Task: estimate the PBE result for LiGaZr2O6 (lithium gallium zirconium oxide) in P4/mmm.
Answer: electronic density of states near the Fermi level (within about 0.2 eV) 0.599 states/eV per atom

Q: What does AM05 give for LiAu3 in I4/mmm?
A: The electronic density of states near the Fermi level (within about 0.2 eV) is 0.222 states/eV per atom and the ⟨vF⟩ is 11.28 10⁵ m/s.

Task: estimate the PBE result for Cs2Ba3Sr3 intermetallic in R3m (uniaxial strain ∥ [0001]: +2%, transverse dimensions constant).
Answer: electronic density of states near the Fermi level (within about 0.2 eV) 1.659 states/eV per atom, ΔE vs. the undeformed cell 1.096 meV per atom and tension-positive uniaxial stress 0.315 GPa

Q: What does PBEsol give for SnMnNSb in P3m1 (remark: doubtful)?
A: The electronic density of states near the Fermi level (within about 0.2 eV) is 0.332 states/eV per atom and the near-EF spin polarization is 13.50 %.

Task: estimate the LDA (VWN) result for AuCuSn2 intermetallic in P-3m1 (uniaxial strain ∥ [0001]: +3%, transverse dimensions constant).
Answer: electronic density of states near the Fermi level (within about 0.2 eV) 0.339 states/eV per atom and ⟨vF⟩ 10.98 10⁵ m/s

Q: What does RPBE give for HfNbN2 (hafnium niobium nitride) in P-6m2?
A: The electronic density of states near the Fermi level (within about 0.2 eV) is 0.363 states/eV per atom and the ⟨vF⟩ is 4.371 10⁵ m/s.

Task: estimate the PBEsol result for MoFeSn intermetallic in P6_3/mmc (-3% equibiaxial strain in (0001), other strain components zero).
Answer: electronic density of states near the Fermi level (within about 0.2 eV) 0.907 states/eV per atom, maximum atom-resolved spin moment 1.804 Bohr magnetons, ΔE vs. the undeformed cell 42.04 meV per atom and average in-plane stress (tensile positive) -15.52 GPa

Task: estimate the PBEsol result for Pb3Si5 in Amm2.
Answer: electronic density of states near the Fermi level (within about 0.2 eV) 0.268 states/eV per atom

Q: What does r2SCAN give for W2Pt intermetallic in Fm-3m?
A: The electronic density of states near the Fermi level (within about 0.2 eV) is 1.204 states/eV per atom and the ⟨vF⟩ is 4.270 10⁵ m/s.

Task: estimate the PBEsol result for InGa2PBi2 in I-4m2 (under biaxial strain of +1.5% in the (001) plane).
Answer: electronic density of states near the Fermi level (within about 0.2 eV) 0.155 states/eV per atom, ΔE vs. the undeformed cell 2.361 meV per atom and average in-plane stress (tensile positive) 0.908 GPa

Task: estimate the revPBE+D3 result for In2Sb2SeTe5 in Cm (remark: doubtful).
Answer: electronic density of states near the Fermi level (within about 0.2 eV) 0.227 states/eV per atom

Task: estimate the LDA result for AgCuIn4 in I422 (+3% uniaxial strain along [001]).
Answer: electronic density of states near the Fermi level (within about 0.2 eV) 0.379 states/eV per atom and ΔE vs. the undeformed cell 1.867 meV per atom

Q: What does PBEsol give for EuGeSb2 in P3m1 (remark: doubtful)?
A: The electronic density of states near the Fermi level (within about 0.2 eV) is 0.949 states/eV per atom and the near-EF spin polarization is 26.32 %.

Task: estimate the r2SCAN result for thulium (Tm) in P6_3/mmc.
Answer: electronic density of states near the Fermi level (within about 0.2 eV) 2.842 states/eV per atom, ⟨vF⟩ 0.912 10⁵ m/s, near-EF spin polarization -76.21 % and maximum atom-resolved spin moment 1.371 Bohr magnetons
In the lab, it shows an ordered moment of 7 μB (hexagonal, for Tm, neutron diffraction).

Q: What does r2SCAN give for Ta2RuN3 (tantalum ruthenium nitride) in P-6?
A: The electronic density of states near the Fermi level (within about 0.2 eV) is 0.626 states/eV per atom.

Task: estimate the LDA result for HfTa intermetallic in P-3m1.
Answer: electronic density of states near the Fermi level (within about 0.2 eV) 1.543 states/eV per atom and ⟨vF⟩ 3.001 10⁵ m/s

Q: What does PBE give for WSiC2 in R3m?
A: The electronic density of states near the Fermi level (within about 0.2 eV) is 0.409 states/eV per atom and the ⟨vF⟩ is 3.353 10⁵ m/s.

Task: estimate the GFN1-xTB (tight binding) result for TaNb3Se6 (tantalum niobium selenide) in Pm.
Answer: electronic density of states near the Fermi level (within about 0.2 eV) 0.835 states/eV per atom

Task: estimate the PBEsol result for VTaO4 (vanadium tantalum oxide) in I-4m2 (under biaxial strain of -2% in the (110) plane).
Answer: electronic density of states near the Fermi level (within about 0.2 eV) 0.539 states/eV per atom, near-EF spin polarization 91.37 %, maximum atom-resolved spin moment 1.737 Bohr magnetons, ΔE vs. the undeformed cell 5.953 meV per atom and average in-plane stress (tensile positive) -3.390 GPa

Q: What does PBE give for MoCuCo2 intermetallic in P4/mmm (constrained to the TaCuCo2 lattice)?
A: The electronic density of states near the Fermi level (within about 0.2 eV) is 1.165 states/eV per atom, the ⟨vF⟩ is 2.480 10⁵ m/s and the maximum atom-resolved spin moment is 0.000 Bohr magnetons.

Q: What does SCAN give for AuAg2Sn intermetallic in Pmm2 (+1.6% equibiaxial strain in (010), other strain components zero)?
A: The electronic density of states near the Fermi level (within about 0.2 eV) is 0.283 states/eV per atom.

Q: What does TPSS give for In4CN3 in Pm-3m (on the lattice of Zr4CN3)?
A: The electronic density of states near the Fermi level (within about 0.2 eV) is 0.312 states/eV per atom.

Task: estimate the r2SCAN result for SMoO6 in P4/mmm (remark: doubtful).
Answer: electronic density of states near the Fermi level (within about 0.2 eV) 0.113 states/eV per atom

Q: What does PBEsol give for LaCo2Ge2 (lanthanum cobalt germanide) in I4/mmm?
A: The electronic density of states near the Fermi level (within about 0.2 eV) is 0.825 states/eV per atom.

Task: estimate the PBEsol result for PdCuAuGe in F-43m (at 5 GPa).
Answer: electronic density of states near the Fermi level (within about 0.2 eV) 0.302 states/eV per atom and ⟨vF⟩ 9.113 10⁵ m/s

Q: What does LDA give for LaPb3 intermetallic in Pm-3m?
A: The electronic density of states near the Fermi level (within about 0.2 eV) is 0.665 states/eV per atom.

Task: estimate the LDA result for Be3Cu in C2/m (-3% biaxial strain in the (010) plane, other dimensions held).
Answer: electronic density of states near the Fermi level (within about 0.2 eV) 0.144 states/eV per atom, ΔE vs. the undeformed cell 17.03 meV per atom and average in-plane stress (tensile positive) -11.41 GPa

Task: estimate the PBE result for ReZrS3Te in P3m1 (+2.4% equibiaxial strain in (0001), other strain components zero).
Answer: electronic density of states near the Fermi level (within about 0.2 eV) 0.693 states/eV per atom

Task: estimate the PBEsol result for CoCuSi2 (cobalt copper silicide) in Pmc2_1 (under biaxial strain of +1% in the (001) plane).
Answer: electronic density of states near the Fermi level (within about 0.2 eV) 0.309 states/eV per atom, ΔE vs. the undeformed cell 2.017 meV per atom and average in-plane stress (tensile positive) 2.294 GPa

Q: What does BLYP give for Ni2NH in P-4m2 (at 4 GPa) (remark: doubtful)?
A: The electronic density of states near the Fermi level (within about 0.2 eV) is 0.266 states/eV per atom.

Q: What does PBE give for manganese monotelluride (MnTe) in Fm-3m (remark: not the ground state)?
A: The electronic density of states near the Fermi level (within about 0.2 eV) is 0.679 states/eV per atom, the ⟨vF⟩ is 5.221 10⁵ m/s, the near-EF spin polarization is -27.22 % and the maximum atom-resolved spin moment is 3.946 Bohr magnetons.
Experiment gives MnTe (hexagonal NiAs type, P63/mmc) an ordered moment of 4.8 μB (for Mn, neutron diffraction).

Q: What does PW91 give for MoWN2 (molybdenum tungsten nitride) in P-3m1 (-3.6% [0001] uniaxial strain)?
A: The electronic density of states near the Fermi level (within about 0.2 eV) is 0.423 states/eV per atom and the ⟨vF⟩ is 7.250 10⁵ m/s.